Calculations on Si incorporated on the Ti sublattice in rhombohedral TiBaO₃ (R3m, rhombohedral) (25% Si) with HSE06 yield a lattice constant a of 5.678 Å, a c lattice constant of 7.144 Å, a mean dopant-site bond length (CN = 6) of 2.090 Å and a relative change in volume per atom of 4.816 %. With r²SCAN, we obtain for palladium aluminum silicide (PdAl₄Si) (I4₁/amd, tetragonal) a lattice constant a of 5.949 Å and a c lattice constant of 11.78 Å. With r²SCAN, we obtain for Mn incorporated on the Al sublattice in A15 AlV₃ (1 in 8) a lattice constant a of 4.773 Å, a mean dopant-site bond length (CN = 12) of 2.631 Å and a relative change in volume per atom of -0.816 %. With r²SCAN, we obtain for Zn incorporated on the W sublattice in tungsten arsenide (WAs₂) (C2/m, monoclinic) (1 in 12) a lattice constant a of 9.146 Å, a unit cell dimension b of 3.373 Å, a c lattice constant of 7.688 Å, a mean dopant-site bond length (CN = 11) of 2.867 Å and a relative change in volume per atom of 0.927 %. Calculations on Fe incorporated on the Ge sublattice in Heusler Co₂MnGe (1 in 8) with r²SCAN yield a lattice constant a of 5.686 Å, a mean dopant-site bond length (CN = 8) of 2.440 Å and a relative change in volume per atom of 0.015 %. With r²SCAN, we obtain for Pd incorporated on the Rh sublattice in scandium rhodium telluride (ScRhTe) (F4̄3m, cubic) (1 in 8) a lattice constant a of 6.296 Å, a mean dopant-site bond length (CN = 8) of 2.764 Å and a relative change in volume per atom of 0.964 %. Calculations on barium gallium oxide (BaGa₄O₇) (P6₃/m, hexagonal) with HSE06 yield a lattice constant a of 5.083 Å, a c lattice constant of 13.70 Å, a D_calc of 5.724 g/cm³, a ⟨dNN⟩ of 1.948 Å and an average distance between Ga and its 4 nearest neighbours of 1.912 Å. Calculations on Fe incorporated on the Ru sublattice (next to 1 Co, 4 Ru, 8 Si and 1 W) in tungsten ruthenium cobalt silicide (WRu₃CoSi₅) (P4mm, tetragonal) (1 in 12) with r²SCAN yield a lattice constant a of 2.901 Å, a c lattice constant of 14.50 Å, a mean dopant-site bond length (CN = 14) of 2.648 Å and a relative change in volume per atom of -0.776 %. With r²SCAN, we obtain for Zn substituting for Pd in La6Rh4Pd (I-42m) (1 in 4) (remark: doubtful: the cells may differ in a second way, such as a distortion that only some of them made, so their differences needn't come from the stated change) a lattice constant a of 5.758 Å, a c lattice constant of 17.10 Å, a mean dopant-site bond length (CN = 8) of 2.874 Å and a relative change in volume per atom of 0.610 %. With r²SCAN, we obtain for In substituting for Co in Co2AlSi2 (P-3m1) (1 in 12) a lattice constant a of 3.968 Å, a c lattice constant of 4.630 Å, a mean dopant-site bond length (CN = 11) of 2.681 Å and a relative change in volume per atom of 4.903 %. Calculations on Sr incorporated on the Rb sublattice (site 3 of 3) in ordered Rb₁.₅K₀.₅ZnGe (Pm, monoclinic) (1 in 12) with r²SCAN yield a lattice constant a of 6.809 Å, a unit cell dimension b of 6.118 Å, a c lattice constant of 6.635 Å, a mean dopant-site bond length (CN = 15) of 3.884 Å and a relative change in volume per atom of -1.731 %. With r²SCAN, we obtain for Nb₂MnPd intermetallic (P4/mmm, tetragonal) a lattice constant a of 2.908 Å and a c lattice constant of 7.250 Å. Calculations on Ca incorporated on the Ba sublattice in tetragonal WBaO₄ (1 in 8) with r²SCAN yield a lattice constant a of 5.606 Å, a c lattice constant of 12.49 Å, a mean dopant-site bond length (CN = 8) of 2.594 Å and a relative change in volume per atom of -2.870 %. With PBEsol, we obtain for Cr incorporated on the Rh sublattice in RhSn₂ intermetallic (I4/mcm, tetragonal) (1 in 8) a lattice constant a of 6.437 Å, a c lattice constant of 5.624 Å, a mean dopant-site bond length (CN = 10) of 2.792 Å and a relative change in volume per atom of 0.303 %. With r²SCAN, we obtain for ZrTiPd intermetallic (P4/mmm, tetragonal) a lattice constant a of 3.188 Å, a c lattice constant of 10.64 Å, a D_calc of 7.537 g/cm³, a ⟨dNN⟩ of 2.825 Å and an average distance between Zr and its 14 nearest neighbours of 3.098 Å. With r²SCAN, we obtain for Sb incorporated on the Ge sublattice in magnesium yttrium germanide (MgYGe) (I4/mmm, tetragonal) (1 in 10) a lattice constant a of 4.203 Å, a c lattice constant of 15.31 Å, a mean dopant-site bond length (CN = 9) of 3.065 Å and a relative change in volume per atom of 1.320 %. Calculations on Sn incorporated on the Sb sublattice in ordered In₀.₅Al₀.₅P₀.₅Sb₀.₅ (Cc, monoclinic) (1 in 8) with r²SCAN yield a lattice constant a of 8.535 Å, a unit cell dimension b of 8.566 Å, a c lattice constant of 7.255 Å, a mean dopant-site bond length (CN = 4) of 2.731 Å and a relative change in volume per atom of 0.210 %. Calculations on Fe substituting for Be in zinc-blende BeSe (F-43m) (1 in 27) with r²SCAN yield a lattice constant a of 5.188 Å, a mean dopant-site bond length (CN = 4) of 2.390 Å and a relative change in volume per atom of 1.189 %. With r²SCAN, we obtain for Mn substituting for Ta in Ta2Ni9Al (P4/mmm) (1 in 8) a lattice constant a of 3.604 Å, a c lattice constant of 10.71 Å, a mean dopant-site bond length (CN = 12) of 2.550 Å and a relative change in volume per atom of -0.767 %. With r²SCAN, we obtain for Pd substituting for Ir in ZrIr2Zn (Fm-3m) (1 in 16) a lattice constant a of 6.308 Å, a mean dopant-site bond length (CN = 8) of 2.735 Å and a relative change in volume per atom of 0.239 %. With r²SCAN, we obtain for Zr substituting for Ti in TiRuAl2 (F-43m) (1 in 16) a lattice constant a of 6.132 Å, a mean dopant-site bond length (CN = 8) of 2.733 Å and a relative change in volume per atom of 0.730 %. Calculations on SrRh₂Ga₂ intermetallic (I4/mmm, tetragonal) with r²SCAN yield a lattice constant a of 4.365 Å, a c lattice constant of 10.10 Å, a D_calc of 7.472 g/cm³, a ⟨dNN⟩ of 2.632 Å and a smallest interatomic separation of 2.456 Å. With HSE06, we obtain for Si substituting for Ge in thortveitite-type In2Ge2O7 (C2/m) (16.7% Si) a lattice constant a of 6.654 Å, a unit cell dimension b of 8.813 Å, a c lattice constant of 4.911 Å, a mean dopant-site bond length (CN = 4) of 1.636 Å and a relative change in volume per atom of -1.465 %. With r²SCAN+rVV10, we obtain for Li incorporated on the Sb sublattice in Sb₂Se₂Te (R3̄m, rhombohedral) (1 in 26) a lattice constant a of 4.099 Å, a c lattice constant of 29.57 Å, a mean dopant-site bond length (CN = 6) of 3.014 Å and a relative change in volume per atom of -1.174 %. Calculations on Pt incorporated on the Pd sublattice (site 1 of 4) in MoPd₉Ag₂ intermetallic (P4/mmm, tetragonal) (1 in 18) with r²SCAN yield a lattice constant a of 3.932 Å, a c lattice constant of 11.86 Å, a mean dopant-site bond length (CN = 12) of 2.740 Å and a relative change in volume per atom of 0.086 %. Calculations on AuCa₂O₂Br (R3̄m, rhombohedral) with HSE06 yield a lattice constant a of 3.800 Å, a c lattice constant of 28.78 Å, a D_calc of 5.384 g/cm³, a ⟨dNN⟩ of 2.281 Å and a smallest interatomic separation of 2.010 Å. With r²SCAN, we obtain for Nb₃Mo₃CoCu intermetallic (R3, rhombohedral) a lattice constant a of 7.036 Å and a c lattice constant of 8.645 Å. Calculations on Co₂Pt₇ intermetallic (Fmmm, orthorhombic) with r²SCAN yield a lattice constant a of 3.853 Å, a unit cell dimension b of 11.64 Å, a c lattice constant of 11.67 Å, a D_calc of 18.83 g/cm³, a ⟨dNN⟩ of 2.668 Å and a smallest interatomic separation of 2.646 Å. With r²SCAN, we obtain for Zr substituting for Ta in TaRu3Al2 (P4/mmm) (1 in 4) a lattice constant a of 3.081 Å, a c lattice constant of 9.035 Å, a mean dopant-site bond length (CN = 8) of 2.702 Å and a relative change in volume per atom of 0.820 %. Calculations on AuCu₃ intermetallic (I4/mmm, tetragonal) with r²SCAN yield a lattice constant a of 3.739 Å and a c lattice constant of 7.464 Å. Calculations on Ta substituting for V (site 2 of 3) in V3SnO8 (P2) (1 in 6) with r²SCAN yield a lattice constant a of 4.573 Å, a unit cell dimension b of 5.542 Å, a c lattice constant of 4.989 Å, a mean dopant-site bond length (CN = 6) of 1.976 Å and a relative change in volume per atom of 2.747 %. With r²SCAN+rVV10, we obtain for AgNCO (Cmcm, orthorhombic) (remark: doubtful) a lattice constant a of 3.563 Å. Experiment gives it a = 3.88, b = 10.752, c = 5.804 Å (crystal structure redetermination, on the paper's own axes).